DFT results

When Co2Pt2NiAl5 in Amm2 is calculated with GGA-PBEsol, the longest Pt–X distance (X = first-shell neighbor) is 3.040 Å.

When ordered BaI₁.₅Br₀.₅ in P3̄m1, No. 164 is calculated with HSE06 hybrid DFT (remark: doubtful: two programs disagree under PBEsol), the electron effective mass is 0.37 m_0.

We ran r2SCAN meta-GGA on CuRhW₂Nb₄ in R3̄m, No. 166 and found that its bulk modulus B is 220 GPa.

When C₈H₅ClN₄ in P1̄, No. 2 (-0.5% biaxial strain parallel to (001)) is calculated with r²SCAN+D3(BJ), the cell length a is 3.671 Å, the unit cell dimension b is 9.825 Å, the c is 11.31 Å, the density is 1.624 g cm⁻³, the average nearest-neighbor distance ⟨dNN⟩ is 1.218 Å and the shortest C–neighbor distance in the first coordination shell is 1.081 Å. In the lab, C8H5ClN4 (P-1) shows a = 3.755, b = 10.098, c = 11.314 Å (187 K, X-ray diffraction, on the paper's own axes).

We ran r2SCAN meta-GGA on Ag2SiS3 in P21/c (+3% biaxial strain in the (001) plane) and found that its electron effective mass is 0.26 m_0.

When Pb₃Ba in R3̄m, No. 166 ((0001)-plane biaxial strain: +1.6%, cell clamped out of plane) is calculated with PET-OMat-S (machine-learned potential), the strain energy is 3.475 meV/atom and the average in-plane stress (tensile positive) is 0.905 GPa.

When Ti2TaMoGeSi in Pm (+1.2% shear strain between [001] and [010]) is calculated with r2SCAN meta-GGA, the average nearest-neighbor distance ⟨dNN⟩ is 2.560 Å, the shortest Ta–neighbor distance in the first coordination shell is 2.612 Å and the longest Ta–X distance (X = first-shell neighbor) is 2.713 Å.

When CoFe₂Mn₃ in Pm, No. 6 is calculated with TM (remark: doubtful: it includes the strain energy of another functional's geometry), the heat of formation is 0.10 eV per atom.

When Mn₂Mg₂S₃Se in Cm, No. 8 (+3% [001] uniaxial strain) is calculated with GGA-PBEsol, the mean atomic volume is 22.2 Å³ per atom.

When ZnMg₃Se₃Te in Pm, No. 6 is calculated with GGA-PBEsol, the heat of formation is -0.99 eV per atom.

We ran mBJ on calcium nitride fluoride (Ca₂NF) in Fd3̄m, No. 227 and found that its computed energy band gap is 3.77 eV.

We ran r2SCAN meta-GGA on Ni₉Ru₂As in P4/mmm, No. 123 and found that its density of states N(E) averaged over approximately EF ± 0.4 eV is 1.540 states/eV per atom.